Calculated properties

Sb<sub>2</sub>Te<sub>3</sub> (Pnma), +2.4% uniaxial strain along [001] | PET-OMAD-S+D3(BJ) (machine-learned potential) | energy relative to the unstrained cell 1.841 meV/atom | uniaxial stress, positive in tension 0.815 GPa
CoF2 (P42/mnm), -2.4% biaxial strain in the (001) plane | PBEsol+U | net moment 0.00 μB per atom
GeSiO<sub>4</sub> (C2), +1.6% biaxial strain in the (001) plane | HSE06@PBE | calculated smallest direct gap 6.429 eV
2H-CuInO<sub>2</sub> | LDA (remark: doubtful: it includes the strain energy of another functional's geometry) | energy of formation -1.37 eV per atom
TaMoN<sub>2</sub>Cl<sub>2</sub> (P-6m2) | PBE+D3(BJ) | energy of formation -0.28 eV per atom
WO<sub>3</sub> (P4/nmm) | PW91 (remark: doubtful) | hole mass (harmonic mean over directions) 1.679 m_e
Mn<sub>2</sub>PtNi<sub>5</sub> (P4/mmm) | PBEsol | density of states within about 0.2 eV of the Fermi level 1.015 states/eV per atom | spin polarisation near the Fermi level 10.10 % | largest spin moment on one atom 3.172 μB
HfCo<sub>6</sub>Ge<sub>4</sub>Si<sub>2</sub> (P-6m2) | r²SCAN | energy of formation -0.29 eV per atom
CoPdCu (P3m1) | MACE-MPA-0 (machine-learned potential) | shear modulus (Hill average) 64.71 GPa | Young's modulus (Hill average) 171.2 GPa | elastic constant C11 265.1 GPa | elastic constant C12 121.7 GPa | elastic constant C13 92.93 GPa | elastic constant C33 303.8 GPa
MgGeN<sub>2</sub> (R-3m), +2% biaxial strain in the (0001) plane | HSE06@PBE | calculated band gap 3.33 eV [experiment: MgGeN2 (Pna21): band gap 4.28 eV (film, optical transmittance)]
SrGaGeH (P3m1) | PBEsol | calculated smallest direct gap 0.424 eV
HfZrO<sub>4</sub> (P4/mmm) | PBE | volume 11.0 Å³ per atom
SiC (P3m1) | PET-MAD-S 1.6 (machine-learned potential) | energy of formation -0.34 eV per atom [experiment: SiC (cubic, beta, F-43m): formation enthalpy -65.3 kJ/mol (298.15 K)]
Zr<sub>2</sub>N<sub>2</sub>O (P2<sub>1</sub>/m), +1.5% biaxial strain in the (001) plane | PBE | energy relative to the unstrained cell 6.964 meV/atom | mean in-plane stress, positive in tension 5.673 GPa
MgSnN<sub>2</sub> (R3m), on the lattice of MgGeN2 | PET-OMAD-S (machine-learned potential) (remark: without LO-TO splitting) | top optical phonon 773 cm⁻¹
GaTe, sheet | LDA | electron affinity 3.62 eV
GaBP<sub>2</sub> (P-4m2) | PBEsol | lowest optical phonon at the zone centre (negative if imaginary) 162.0 cm⁻¹
AlVC2 (P3m1) | PET-OMat-S (machine-learned potential) (remark: without LO-TO splitting) | top optical phonon 723 cm⁻¹
TiTaW<sub>2</sub> (Cmm2) | r²SCAN | density of states within about 0.2 eV of the Fermi level 1.120 states/eV per atom | mean Fermi velocity 3.542 10⁵ m/s
cubic perovskite YAlO<sub>3</sub> (Pm-3m) | PBEsol (remark: doubtful: it includes the strain energy of another functional's geometry) | energy of formation -3.40 eV per atom [experiment: YAlO3 (perovskite, Pnma): formation enthalpy -1813.4 kJ/mol (298 K)]
PtPdNi<sub>2</sub> (C2/m) | SevenNet-l3i5 (machine-learned potential) | lowest optical phonon at the zone centre (negative if imaginary) 96.12 cm⁻¹
TiSiC2 (P-4m2) | PBE | lowest optical phonon at the zone centre (negative if imaginary) 260.2 cm⁻¹
LiHS (Pmc2<sub>1</sub>), -1% uniaxial strain along [010] | PBEsol | lattice constant a 6.130 Å | lattice constant b 3.824 Å | lattice constant c 7.719 Å | density 1.468 g/cm³ | mean distance to the nearest neighbour 1.724 Å | shortest distance from H to its first shell of neighbours 1.359 Å [experiment: LiHS (Pmc21): a = 6.149, b = 3.938, c = 7.834 Å (diffraction, on the paper's own axes); unstrained LiHS (P42/mmc): density 1.38 g/cm³]
W<sub>6</sub>Mo (R-3), +4.5% biaxial strain in the (0001) plane, other dimensions held | EAM (force field) | energy relative to the unstrained cell 125.3 meV/atom | mean in-plane stress, positive in tension 25.38 GPa